DFT results

Compound  Symmetry  Case  measured  Functional  Remark  Result
orthorhombic InGa₃PSb₃  Amm2  -1.5% biaxial strain in the (100) plane  -  TASK  -  median of the energy distribution of optical transitions 4.215 eV
tetragonal Hf₄CoP  P4/mcc  -2.25% uniaxial strain along [001]  -  optB88-vdW  -  near-Fermi-level density of states (DOS, window half-width ≈ 0.4 eV) 0.901 states/eV per atom
Rb2LaLuTe4  P2/m  -  -  DFT (r2SCAN)  -  calculated band-gap energy 1.8 eV
orthorhombic URuB₄  Cmmm  -  -  SevenNet-l3i5 (machine-learned potential)  -  volume per atom 10 Å^3/atom
Zr3NbFe2  P4/mmm  on the lattice of Ti3NbFe2  -  SevenNet-0 (machine-learned potential)  -  elastic modulus C44 15.63 GPa; polycrystalline Poisson's ratio ν (Hill average) 0.474; polycrystalline longitudinal sound velocity 6.339 km s⁻¹; polycrystalline transverse sound velocity 1.418 km s⁻¹; Debye temperature derived from elastic moduli 197.3 K
rhombohedral carbon ditelluride (CTe₂)  R3̄c  at 1 GPa  -  rVV10  -  calculated band-gap energy 0.5 eV
MnWC2  P63/mmc  on the lattice of MnWN2  -  DFT (r2SCAN)  doubtful  spin polarisation in the vicinity of the Fermi level 88.58 %; m_L (most magnetic element) -0.009 Bohr magnetons
orthorhombic B₄N₃P  Amm2  -  -  WC  doubtful: it includes the strain energy of another functional's geometry  ΔH_f -0.8 eV per atom
rhombohedral TlLi₂BiCl₆  R3̄  at 1 GPa  -  SCAN0  -  calculated band-gap energy 5.0 eV
orthorhombic Ta₆MoW₄Ru  Imm2  -  -  r2SCAN+rVV10  -  volume per atom 16 Å^3/atom
monoclinic C₁₀H₂Cl₂O₂S₂  P2₁/c  -  -  r2SCAN+D3(BJ)  -  lowest optical phonon frequency at Γ (imaginary shown as negative) 15.69 cm^-1
tetragonal LaFeNb₂O₇Cl  P4/mmm  -  -  r2SCAN-L  -  calculated band-gap energy 0.0 eV
orthorhombic Au₃Ag₂Zn  Cmmm  -  -  DFT (r2SCAN)  -  near-Fermi-level density of states (DOS, window half-width ≈ 0.4 eV) 0.261 states/eV per atom
cubic hafnium silicate (HfSiO₄)  F4̄3m  +1.2% uniaxial strain along [110]  unstrained HfSiO4 (I41/amd): highest zone-centre phonon = 1018 cm⁻¹ (Raman spectroscopy)  DFT (r2SCAN)  without LO-TO splitting  highest phonon wavenumber at q = 0 (without LO–TO splitting) 1081 cm^-1
tetragonal Fe₄Cd₃Ge  P4/mmm  -  -  AM05  -  net magnetic moment μ 0.9 μB per atom
Ta10Nb3  P-1  -  -  DFT (r2SCAN)  -  maximum distance from Nb to its first-shell neighbors 2.870 angstrom